DFT results

| Crystal | Space group | Case | Method | Remark | Result | experimental value |
|---|---|---|---|---|---|---|
| β-platinum(IV) oxide | - | - | r²SCAN | - | K$_{0}$ 235 GPa | PtO2 (Pa-3): bulk modulus 314 GPa |
| MoZn$_{4}$Zr | F$\bar{4}$3m, #216 | (111)-plane biaxial strain: +1%, cell clamped out of plane | GGA-PBEsol | - | density of electronic states g(E) within roughly 0.2 eV on either side of the Fermi level 0.460 states/eV per atom; elastic strain energy 3.231 meV atom⁻¹; average in-plane stress (tensile positive) 3.398 GPa | - |
| NbTi$_{2}$ | Cmcm, #63 | - | MACE-MPA-0 (machine-learned potential) | - | cell volume per atom 17.5 Å³ per atom | - |
| CsBrF2 | P63/mmc | - | DFT-LDA | - | effective mass of electrons 1.11 m_e | - |
| beta-HfMo2O8 | C2/c | -1.5% uniaxial strain along [100] | GGA-PBEsol | - | calculated VBM–CBM gap 2.93 eV | - |
| CoFe$_{2}$Mn$_{2}$Pd | P2/m, #10 | - | r²SCAN | without LO-TO splitting | maximum zone-center phonon frequency (no LO-TO splitting) 284 cm-1 | - |
| Cu2ZnHfS4 | I-42m | +0.8% biaxial strain in the (001) plane | HSE12s+SOC | - | calculated minimum direct band gap 2.510 eV | - |
| Al$_{5}$As$_{6}$In$_{2}$Sb | R3m, #160 | - | r2SCAN+D3(BJ) | - | formation energy from the elements -0.45 eV/atom | - |
| Ta8Ge3C | P422 | - | HSE | - | cell volume per atom 15.8 Å³ per atom | - |
| hcp hafnium | - | under biaxial strain of +1% in the (10$\bar{1}$0) plane | TPSS | - | density of electronic states g(E) within roughly 0.2 eV on either side of the Fermi level 0.806 states/eV per atom; mean magnitude of the group velocity on the Fermi surface 3.909 10⁵ m/s; ħω_p (directional average) 4.134 eV; ρ$_{0λ}$ averaged over transport directions 14.00 10⁻¹⁶ Ω m²; elastic strain energy 3.140 meV atom⁻¹; average in-plane stress (tensile positive) 2.199 GPa | - |
| ordered Ga$_{0.5}$Al$_{0.5}$BN$_{2}$ | Pm, #6 | - | GGA-PBEsol | - | cell volume per atom 8.2 Å³ per atom | - |
| GaIrScTi | P4mm, #99 | - | vdW-DF | - | density of electronic states g(E) within roughly 0.2 eV on either side of the Fermi level 0.999 states/eV per atom; mean magnitude of the group velocity on the Fermi surface 2.074 10⁵ m/s | - |